- zincblende boron phosphide: SevenNet-l3i5 (machine-learned potential) bulk modulus 138 GPa [experiment: bulk modulus = 172 GPa]
- Ge1 La4 Li4 Si5 in Cm: PET-MAD-S 1.6 (machine-learned potential) bulk modulus 61 GPa
- Hf2 S1 Se5 Zr1 in Cm: PBE+D3(BJ) bulk modulus 36 GPa
- LiNbS3 in R-3: SevenNet-l3i5 (machine-learned potential) bulk modulus 36 GPa
- As1 Hg2 I1 in R3m: PET-MAD-S 1.6 (machine-learned potential) bulk modulus 27 GPa
- Hg3 S4 Se2 Zn3 in P1: Stillinger-Weber (force field) bulk modulus 75 GPa
- TaMo3N4 in P-3m1: GGA-PBEsol bulk modulus 374 GPa
- As2 Be3 La2 P2 in Amm2: PET-MAD-S 1.6 (machine-learned potential) bulk modulus 69 GPa
- zinc zirconate in R3c: rigid-ion Morse (force field) bulk modulus 180 GPa
- Li4ZrTiO6 in C2: MACE-MPA-0 (machine-learned potential) bulk modulus 114 GPa
- lanthanum scandate in P2_1/m: GGA-PBE bulk modulus 85 GPa
- Zr4Si5Ge3 in Cm: MACE-MPA-0 (machine-learned potential) bulk modulus 131 GPa
- Al1 As2 Ga2 Sb1 in I-4m2: GGA-PBE bulk modulus 56 GPa
- Mg3 S3 Te1 Zn1 in Amm2: MACE-MPA-0 (machine-learned potential) bulk modulus 49 GPa
- Li4 P1 Sb3 Zn4 in P-43m: PET-MAD-S 1.6 (machine-learned potential) bulk modulus 47 GPa
- Bi1 Sb3 Se2 Te4 in Cm: PET-MAD-S 1.6+D3(BJ) (machine-learned potential) bulk modulus 28 GPa
- Ga3BP4 in P-43m: GGA-PBEsol bulk modulus 99 GPa
- Pt1 S4 Sn1 in P2/m: MACE-MPA-0+D3(BJ) (machine-learned potential) bulk modulus 51 GPa
- cubic tin dioxide in Pa-3: rigid-ion Morse (force field) bulk modulus 230 GPa [experiment: bulk modulus = 246 GPa (powder, multi-anvil X-ray diffraction)]
- Ga1 In1 O3 in R3c: SevenNet-0 (machine-learned potential) bulk modulus 153 GPa
- As2 Ba1 Cu1 Ru1 in I-4m2: GGA-PBE bulk modulus 66 GPa
- InGaSe2 in P-3m1: PET-OMat-S+D3(BJ) (machine-learned potential) bulk modulus 30 GPa
- AlZrNi2In in Cmmm: MACE-MPA-0 (machine-learned potential) bulk modulus 109 GPa
- AlIn3Ga2P2Sb4 in C2: GGA-PBEsol bulk modulus 54 GPa
- Co6 Ru1 in C2/m: PET-OMat-S (machine-learned potential) bulk modulus 155 GPa
- lithium zinc germanate in C2/m: rigid-ion Morse (force field) bulk modulus 146 GPa
- Na3WMo2O6 in C2/m: GGA-PBE bulk modulus 149 GPa
- Ba1 O6 Sn1 Sr1 Ti1 in Pmm2: SevenNet-l3i5 (machine-learned potential) bulk modulus 133 GPa
- Al4 B2 N1 P5 in P1: PET-MAD-S 1.6 (machine-learned potential) bulk modulus 110 GPa
- LuGaO3 in R3c: GGA-PBEsol bulk modulus 160 GPa
- Al2 As4 In4 P1 Sb1 in P1: GGA-PBEsol bulk modulus 60 GPa
- gallium phosphide: PET-OMat-S (machine-learned potential) bulk modulus 75 GPa [experiment: bulk modulus = 88.7 GPa]